With HSE06, we obtain for orthorhombic ScMoN₃ (space group Ama2) (+4.5% (100) biaxial strain, out-of-plane dimension fixed) an average distance from each atom to its closest neighbor of 1.907 Å, a min. N–1NN distance of 1.766 Å and a longest N–neighbour distance in the first coordination sphere of 1.950 Å.
Calculations on tetragonal magnesium monoxide (space group P4₂/mnm) with r2SCAN yield an atomic volume of 12.3 Å³ per atom. When MgO (Fm-3m) is measured, the volume is 9.31 Å³/atom (296 K, diffraction).
Calculations on tetragonal Mg₂Y₂AgAu₃ (space group I4mm) with PET-MAD-S 1.6 (machine-learned potential) yield an atomic volume of 20.7 Å³ per atom.
Calculations on monoclinic CsK₂Rb₂F₅ (space group C2/m) (uniaxial strain ∥ [001]: -3%) with r2SCAN yield a static dielectric constant of 6.6.
With HSE06, we obtain for monoclinic Ca₄TaNbN₆ (space group C2) (remark: without LO-TO splitting) a highest phonon wavenumber at q = 0 (without LO–TO splitting) of 787 cm-1.
With GFN1-xTB (tight binding), we obtain for tetradymite-type Bi₂Te₂Se (uniaxial strain ∥ [11̄00]: +1.5%) an E_strained − E_unstrained of 0.683 meV atom⁻¹ and a stress along the uniaxial loading direction (positive for tension) of 0.526 GPa.
Calculations on CaLaIrCu (space group P3m1) with r²SCAN+SOC yield a formation enthalpy of -0.41 eV/atom.
With SCAN+rVV10, we obtain for cubic Zr₃MnO (space group Pm3̄m) a formation enthalpy of -1.21 eV/atom.
Calculations on Cd3SnSe2Te2 (space group Fmm2) with HSE06 (remark: without LO-TO splitting) yield a highest phonon wavenumber at q = 0 (without LO–TO splitting) of 140 cm-1.
Calculations on orthorhombic SrLuAuS₃ (space group Cmcm) with HSE06 yield an atomic volume of 22.4 Å³ per atom.
Calculations on NaLiSrSiO4 (space group I-4) with HSE06 yield a formation enthalpy of -2.65 eV/atom.
Calculations on orthorhombic Mg₂ZrIn₅ (space group C222) with r2SCAN yield a density of 6.343 g/cc, an average distance from each atom to its closest neighbor of 3.021 Å, a unit cell dimension a of 6.181 Å, a lattice constant b of 9.739 Å, a c of 6.210 Å and a Zr–neighbour distance averaged over the 12 closest atoms of 3.199 Å.
With HISS, we obtain for Pd2InF8 (space group C2/m) a lowest Γ-point phonon frequency excluding acoustic modes (imaginary reported as negative) of 70.08 cm-1.
With HSE06, we obtain for monoclinic cesium bisulfide (space group P2₁/m) (+0.5% (010) biaxial strain) a theoretical direct gap E_g,dir of 4.242 eV.
Calculations on tetragonal BeAg₂GeSe₄ (space group I4̄) with SCAN+rVV10 yield a m_h* (harmonic average over directions) of 0.305 m_e.
Calculations on rhombohedral Cd₃Zn₂S₄Te (space group R3m) with HISS yield a theoretical direct gap E_g,dir of 1.553 eV and a m_h* (harmonic average over directions) of 0.329 m_e.
Calculations on tetragonal Li₂Bi₂O₂SSe (space group P4mm) with HISS yield a theoretical direct gap E_g,dir of 2.685 eV.
With PBEsol, we obtain for rhombohedral Zn₄SeTe₃ (space group R3m) a formation enthalpy of -0.45 eV/atom.
With HSE06, we obtain for rhombohedral Y₂Ir₃Cu (space group R3̄m) a theoretical energy band gap of 0.00 eV.
With PBEsol, we obtain for cubic NbRhGe (space group F4̄3m) (+1.5% [110] uniaxial strain, lateral dimensions fixed) (remark: doubtful) a ⟨ε_∞⟩ of 22.92 and a n_∞ (orientational average) of 4.788.
Calculations on trigonal Ta₂TiWC₂ (space group P3m1) with r2SCAN yield a density of 12.94 g/cc, an average distance from each atom to its closest neighbor of 2.149 Å, a unit cell dimension a of 3.071 Å, a c of 9.703 Å and a mean Ti-site bond distance (CN = 3) of 2.138 Å.
With PET-MAD-S 1.6+D3(BJ) (machine-learned potential), we obtain for orthorhombic SiH₃I (space group Pmn2₁) (in the unit cell of SiH₃Br) a lowest Γ-point phonon frequency excluding acoustic modes (imaginary reported as negative) of 30.05 cm-1.
With r²SCAN+D3(BJ), we obtain for tetragonal In₄AlSb₅ (space group I4̄) an electron effective mass of 0.03 m_e.
Calculations on CaGaH5 (space group P21) (+3% biaxial strain in the (001) plane, other dimensions held) with SevenNet-l3i5 (machine-learned potential) (remark: doubtful: it relaxed to a cell whose proportions differ from the given one's by over 8%) yield a mean biaxial stress (tension positive) of 2.232 GPa.